Relaxed structures from a DFT study of Fe on Nb's site in Nb2O5 (C2/c)

They can include metastable forms and reference structures, such as a clean host or a free molecule. Learned potentials proposed many of the starting structures, and made any amorphous part.

A periodic cell (FeNb19O50, charge +5, net moment 2 μB), relaxed in DD-RSH-CAM with forces of up to 0.14 eV/Å left:
70
Lattice="6.3972 -7.3394 0.0298 -7.8231 -2.4465 5.3619 -4.9713 -7.3394 -5.4214" pbc="T T T"
Nb -3.487 -10.97 -4.116
Nb -0.982 -13.683 -4.005
O -5.659 -6.961 -4.037
O -1.644 -10.122 -3.392
O -1.819 -15.135 -3.221
Fe -4.18 -6.307 -3.225
O -4.177 -9.55 -2.845
O 2.067 -11.883 -2.731
O -0.79 -12.499 -2.65
O -7.129 -10.093 -2.613
O -0.821 -7.618 -2.649
O -3.245 -11.893 -2.19
O 3.253 -9.474 -1.971
O -3.294 -7.121 -1.829
Nb -4.12 -13.298 -1.455
O -6.021 -12.845 -1.467
Nb -1.266 -10.899 -1.511
Nb -7.865 -8.602 -1.357
Nb 2.205 -6.08 -1.379
O 0.377 -5.546 -1.377
O 0.418 -10.287 -1.294
Nb -4.23 -8.762 -1.259
O -6.082 -8.103 -1.258
Nb -1.385 -6.191 -1.303
Nb 2.278 -10.963 -1.225
O -8.763 -11.992 -0.779
O -2.505 -14.383 -0.723
O -2.414 -9.53 -0.709
O 4.009 -6.945 -0.67
O -2.385 -4.591 -0.736
O -4.899 -5.228 -0.182
O -4.905 -10.218 -0.105
O -1.423 -11.946 0.024
O 1.572 -7.537 -0.007
O 1.603 -2.414 -0.018
O -6.282 -14.702 0.134
O -7.417 -14.401 0.141
O -8.161 -9.655 0.106
O -1.39 -2.108 0.1
O -1.4 -7.12 0.176
O -3.976 -12.702 0.593
O 2.557 -5.105 0.587
O -3.926 -7.785 0.676
O -3.904 -2.773 0.667
O -10.378 -8.3 1.073
Nb -8.433 -5.939 1.112
O -6.788 -6.902 1.19
Nb -5.034 -6.304 1.21
O -0.264 -4.263 1.224
Nb -2.026 -3.515 1.221
Nb -8.326 -11.137 1.315
O -0.366 -9.287 1.315
Nb -2.137 -8.62 1.327
O -6.644 -11.784 1.437
Nb -4.837 -11.125 1.423
Nb 1.375 -8.621 1.38
O -9.568 -7.728 1.874
O -3.074 -5.2 1.872
O -3.14 -10.171 2.008
O -5.664 -4.75 2.382
O -5.604 -9.586 2.567
O 0.736 -7.157 2.66
O -8.557 -5.153 2.69
O -2.159 -7.651 2.818
O -4.606 -6.999 3.272
O -4.687 -2.229 3.343
Nb -2.835 -5.869 3.541
Nb -5.656 -3.768 3.818
O -1.02 -10.367 3.935
Nb -2.799 -10.903 3.977

A periodic cell (FeNb19O50, charge +3, net moment 2 μB), relaxed in DD-RSH-CAM with forces of up to 0.63 eV/Å left:
70
Lattice="6.3972 -7.3394 0.0298 -7.8231 -2.4465 5.3619 -4.9713 -7.3394 -5.4214" pbc="T T T"
Nb -0.917 -13.384 -4.067
O -5.326 -6.766 -4.05
Nb -3.531 -10.904 -4.043
O -1.659 -10.095 -3.37
O -1.709 -14.983 -3.322
Fe -3.657 -5.959 -3.299
O -4.196 -9.483 -2.824
O 2.015 -11.748 -2.734
O -0.755 -12.463 -2.578
O -7.157 -10.062 -2.59
O -0.8 -7.597 -2.649
O -3.229 -11.809 -2.12
O 3.217 -9.433 -1.954
O -3.292 -7.048 -1.877
Nb -4.117 -13.251 -1.43
Nb -7.872 -8.596 -1.394
Nb -1.345 -6.1 -1.355
Nb 2.227 -6.134 -1.383
O -5.981 -12.903 -1.349
Nb -1.353 -10.947 -1.325
Nb -4.262 -8.636 -1.257
O -6.079 -8.026 -1.283
O 0.406 -5.492 -1.346
Nb 2.211 -10.893 -1.175
O 0.387 -10.305 -1.175
O -2.574 -14.428 -0.697
O -8.817 -11.937 -0.718
O -2.439 -9.484 -0.67
O 3.975 -7.014 -0.667
O -2.422 -4.575 -0.669
O -5.257 -15.335 -0.536
O -4.91 -10.174 -0.135
O 1.521 -7.576 -0.086
O -4.887 -5.198 -0.134
O -11.049 -8.843 -0.009
O 1.568 -2.464 -0.02
O -7.8 -14.477 0.064
O -1.539 -12.04 0.053
O -8.133 -9.608 0.091
O -1.434 -7.11 0.113
O -1.422 -2.195 0.118
O -4.001 -12.706 0.616
O -3.943 -7.747 0.675
O 2.453 -5.148 0.708
O -3.903 -2.754 0.714
Nb -8.326 -11.154 1.333
Nb -2.097 -8.583 1.308
O -6.772 -6.832 1.262
Nb -8.571 -6.228 1.301
Nb -4.959 -6.24 1.285
O -0.303 -4.258 1.339
O -6.631 -11.732 1.443
Nb -4.78 -11.083 1.389
O -0.319 -9.207 1.365
Nb 1.449 -8.541 1.393
Nb -2.147 -3.728 1.355
O -3.136 -10.157 1.975
O -3.136 -5.234 2.018
O -9.643 -7.694 2.051
O -5.706 -4.713 2.406
O -5.623 -9.549 2.517
O 0.799 -7.061 2.615
O -8.595 -5.19 2.722
O -2.169 -7.621 2.793
O -4.649 -7.023 3.346
O -4.673 -2.185 3.311
Nb -5.628 -3.762 3.838
O -7.407 -3.11 3.918
Nb -2.834 -6.123 4.007
Nb -2.829 -11.004 4.054

A periodic cell (FeNb19O50, charge -1, net moment 4 μB), relaxed in DD-RSH-CAM with forces of up to 0.19 eV/Å left:
70
Lattice="6.3972 -7.3394 0.0298 -7.8231 -2.4465 5.3619 -4.9713 -7.3394 -5.4214" pbc="T T T"
Nb -0.637 -13.525 -4.076
Nb -3.52 -11.048 -4.067
O -5.349 -6.773 -4.042
Fe -3.487 -6.184 -3.868
O -1.729 -15.013 -3.38
O -1.749 -10.107 -3.394
O 2.173 -11.957 -2.789
O -4.225 -9.525 -2.814
O -0.766 -12.467 -2.614
O -7.15 -10.042 -2.627
O -0.766 -7.584 -2.61
O -3.263 -11.894 -2.053
O 3.161 -9.453 -2.015
O -3.242 -7.019 -2.026
Nb -4.204 -13.407 -1.377
Nb -1.41 -10.997 -1.403
Nb -7.824 -8.546 -1.424
Nb -4.224 -8.542 -1.351
O -6.044 -7.924 -1.371
Nb -1.445 -6.084 -1.386
O -6.026 -12.884 -1.331
Nb 2.171 -10.997 -1.34
O 0.363 -10.364 -1.335
Nb 2.16 -6.083 -1.304
O 0.358 -5.485 -1.348
O -2.515 -14.387 -0.679
O -8.815 -11.933 -0.739
O -2.443 -9.461 -0.702
O -2.445 -4.562 -0.693
O 3.959 -7.011 -0.648
O -4.886 -15.015 -0.18
O -4.925 -10.03 -0.114
O 1.483 -7.598 -0.099
O -4.923 -5.134 -0.109
O 1.459 -2.7 -0.1
O -7.844 -9.52 0.044
O -7.863 -14.443 0.061
O -1.491 -11.995 0.053
O -1.474 -7.076 0.079
O -1.477 -2.19 0.076
O -10.293 -10.164 0.584
O -3.967 -12.557 0.663
O -3.959 -7.644 0.676
O 2.405 -5.201 0.667
O -3.945 -2.757 0.68
O -6.768 -11.616 1.288
Nb -8.635 -11.001 1.268
Nb -5 -11.043 1.346
O -0.357 -9.176 1.345
Nb -2.17 -8.599 1.313
O -6.765 -6.726 1.306
Nb -8.592 -6.151 1.301
O -0.372 -4.29 1.344
Nb -2.169 -3.699 1.321
Nb 1.455 -8.579 1.379
Nb -4.972 -6.124 1.36
O -3.152 -10.096 2.005
O -9.52 -7.648 1.997
O -3.138 -5.213 2.005
O -5.634 -9.537 2.593
O 0.77 -7.061 2.572
O -5.613 -4.649 2.613
O -8.585 -5.129 2.75
O -2.183 -7.588 2.771
O -4.661 -7.026 3.361
O -4.669 -2.117 3.352
Nb -2.882 -10.98 4.006
O -1.076 -10.373 4.025
Nb -2.878 -6.101 4.022
Nb -5.678 -3.602 4.077
